DFT results

Calculations on SrN2 (space group I4/mmm) with DFT-r2SCAN yield a unit-cell edge length a of 3.806 Å, a unit-cell edge length c of 6.272 Å, a density of 4.227 g/cm³ and a ⟨dNN⟩ of 1.667 Å. As measured, SrN2 (I4/mmm) has a = 3.805, c = 6.296 Å (298 K, powder X-ray diffraction).
With r2SCAN+rVV10, we obtain for MoSSe (space group P21/m) (lattice fixed to that of SnSSe) a theoretical energy band gap of 0.00 eV. When MoSSe (P3m1) is measured, the optical gap is 1.68 eV (film, 1 layer, photoluminescence).
Calculations on MgCdZn2O4 (space group Cmmm) ([010], [001] shear strain component = +2.25%) with DFT-r2SCAN yield an energy relative to the unstrained structure of 0.301 meV atom⁻¹ and a tangential stress of 0.670 GPa.
Calculations on Nb4Ir4Ga2BiSb (space group I-4) with DFT-PBEsol (remark: without LO-TO splitting) yield an ω_max(Γ) of 254 cm-1.
Calculations on In5Ga2N3As4 (space group R3m) with DFT-PBEsol yield a formation energy per atom of 0.09 eV atom⁻¹.
With rSCAN, we obtain for TaIr (space group Cmcm) a formation energy per atom of -0.66 eV atom⁻¹.
With rVV10, we obtain for Pt2Si2SO5 (space group Cm) (remark: doubtful: the cell and its end members may not have kept one structure) an alloy formation enthalpy from the C2/m parent compounds PtSiS3 and PtSiO3 of 137.9 meV atom⁻¹.
With DFT-r2SCAN, we obtain for VPd2Ag (space group P4/mmm) a volume per atom of 15.0 Å³ per atom.
Calculations on MgSiP2 (space group Cm) with TM yield a formation energy per atom of -0.35 eV atom⁻¹.
With PBEsol+DMFT, we obtain for HgNi (space group Pm-3m) (biaxial ε∥ = -1.5%, (001) plane) a largest long-lived d-shell local moment in the paramagnetic state of 0.099 Bohr magnetons, a largest instantaneous d-shell magnetic moment of 0.925 Bohr magnetons and a quasiparticle mass enhancement of 1.530.
With PET-MAD-S 1.6 (machine-learned potential), we obtain for NbW2MoB4 (space group Amm2) a bulk modulus K of 257 GPa.
Calculations on TiSi3C4 (space group Amm2) with DFT-r2SCAN yield a unit-cell edge length a of 3.132 Å, a unit-cell parameter b of 6.315 Å, a unit-cell edge length c of 8.920 Å, a density of 3.391 g/cm³ and a ⟨dNN⟩ of 1.903 Å.